- TaWNbP3 (P3m1): MACE-MPA-0 (machine-learned potential) lowest zone-center optical phonon frequency (negative if imaginary) 87.86 cm^-1
- Heusler MnCo2Ti: DFT (PBE) lowest zone-center optical phonon frequency (negative if imaginary) 213.1 cm^-1
- AlPO4 (I-4, no. 82), -2.25% biaxial strain in the (001) plane, other dimensions held: DFT (LDA) lowest zone-center optical phonon frequency (negative if imaginary) 151.4 cm^-1
- rutile TiO2 (P42/mnm, no. 136): DFT (LDA) lowest zone-center optical phonon frequency (negative if imaginary) 110.3 cm^-1, orientationally averaged electronic relative permittivity εr,∞ 8.029, isotropically averaged refractive index n(λ → ∞) 2.833 [expt.: electronic permittivity 6.34 (average over crystal directions), refractive index 2.71 (rutile, average)]